DFT results

Na2MgCd (space group P6_3/mmc), uniaxial [1-100] strain of +4.5%, laterally clamped / PBE / density of states within about 0.2 eV of the Fermi energy: 0.492 states/eV per atom / energy relative to the unstrained structure: 6.823 meV per atom / uniaxial stress σ (positive in tension): 1.503 GPa
CdZnGa4O8 (space group F-43m), at 20 GPa / r2SCAN / average volume per atom: 10.1 Å³ per atom
rock-salt HfC (space group Fm-3m) / r2SCAN / average volume per atom: 12.6 Å³ per atom
Ga6AlP3As4 (space group R3m) / SevenNet-l3i5 (machine-learned potential) / lowest zone-center optical phonon frequency (negative if imaginary): 34.02 cm^-1
Sn3Si2GeO12 (space group P2), at 2.5 GPa / PBE / average volume per atom: 13.9 Å³ per atom
wurtzite InN (space group P63mc), +1% biaxial strain in the (10-10) plane / PBEsol / energy relative to the unstrained structure: 1.947 meV per atom / mean in-plane stress σ_∥ (positive = tensile): 2.146 GPa
Zn4Te3S (space group Cc), P1 configuration, 42% heteroatomic pairs / PW91 / average volume per atom: 27.6 Å³ per atom
ZnTe (space group P6_3mc) / LDA / average volume per atom: 27.7 Å³ per atom [expt.: ZnTe (F-43m): volume = 28.22 Å³/atom (diffraction)]